DFT results

FeCo₁₀B₃ in Fm3̄m was studied in r2SCAN, where its volume equals 9.9 A^3/atom.
CuCoScF₇ in P1 was studied in r²SCAN+U, where its volume equals 12.2 A^3/atom.
MgScSbO₅ in P2₁/c was studied in r²SCAN+rVV10, where its volume equals 11.4 A^3/atom.
Mo₁₃P₃N₁₂ in P6̄2m (no spin) was studied in r²SCAN+rVV10, where its volume equals 11.1 A^3/atom.
Sc3Ni4Pd8In in I4/mmm was studied in r2SCAN, where its volume equals 14.7 A^3/atom.
Sc₂Sn₃N₄ in P3m1 (no spin) was studied in r²SCAN+rVV10, where its volume equals 17.1 A^3/atom.
Within r2SCAN, NbO2 in P21/c is found to have a volume of 10.8 A^3/atom. Experiment gives NbO2 (I41/a) a volume of 11.71 Å³/atom (diffraction).
ZnIn₂P₂Te in Pmn2₁ was studied in r²SCAN+rVV10, where its volume equals 26.3 A^3/atom.
Within r²SCAN+rVV10, CaSc₂SiSe₆ in P1̄ is found to have a volume of 26.2 A^3/atom.
TiWO₅ in P2₁2₁2₁ was studied in r²SCAN+rVV10, where its volume equals 11.2 A^3/atom.
RuWO₄ in I4₁md was studied in r²SCAN+U, where its volume equals 10.9 A^3/atom.
Mg₂ZrO₃ in P2₁/m was studied in r2SCAN, where its volume equals 10.7 A^3/atom.
Within r2SCAN, Nowotny–Juza LiCdP is found to have a volume of 18.8 A^3/atom.
PdTiO₂ in R3̄m was studied in r²SCAN+U, where its volume equals 12.2 A^3/atom.
Within r²SCAN+rVV10, Ta3Ir3Bi2 in Amm2 is found to have a volume of 20.6 A^3/atom.
Within r2SCAN, Fe₂RhGe in F4̄3m is found to have a volume of 12.7 A^3/atom.
Within r2SCAN, Zn3InN3 in P-4m2 is found to have a volume of 12.8 A^3/atom.
Cu₂Ge₂O₅ in P2/m was studied in r2SCAN, where its volume equals 10.7 A^3/atom.
Ca₄ScV₃O₁₂ in Ia3̄ was studied in r2SCAN, where its volume equals 12.8 A^3/atom.
Within r²SCAN+rVV10, ZnRh₂SiS₆ in I4₁/amd is found to have a volume of 17.9 A^3/atom.
Within r2SCAN, BaPd₃Si₅ in P2₁3 is found to have a volume of 17.6 A^3/atom.
AgAu₂BiO in P1 was studied in r²SCAN+rVV10, where its volume equals 18.6 A^3/atom.
NiSn2Te3 in Pc was studied in r²SCAN+rVV10, where its volume equals 27.1 A^3/atom.
CaY₂HfSe₆ in P2₁/c was studied in r2SCAN, where its volume equals 29.0 A^3/atom.
MgZrAs₂Se₆ in P1 was studied in r²SCAN+rVV10, where its volume equals 25.6 A^3/atom.
Within r2SCAN, SrSnC in Cmmm is found to have a volume of 24.3 A^3/atom.
Fe₄GeO₈ in P6̄m2 was studied in r²SCAN+U, where its volume equals 19.1 A^3/atom.
Within r2SCAN, PdF₄ (palladium(IV) fluoride) in Fdd2 is found to have a volume of 12.5 A^3/atom. Experimentally, PdF4 (Fdd2) has a volume of 12.57 Å³/atom (diffraction).
Within r2SCAN, V2AgAl in P4/mmm is found to have a volume of 15.0 A^3/atom.
Within r2SCAN, HfNb₂C₃ in P6₃mc (no spin) is found to have a volume of 11.6 A^3/atom.
Mg₂WSe₄ in Pmc2₁ was studied in r²SCAN+rVV10, where its volume equals 21.8 A^3/atom.
Y2BiNiO6 in P1 was studied in r²SCAN+U+rVV10, where its volume equals 12.6 A^3/atom.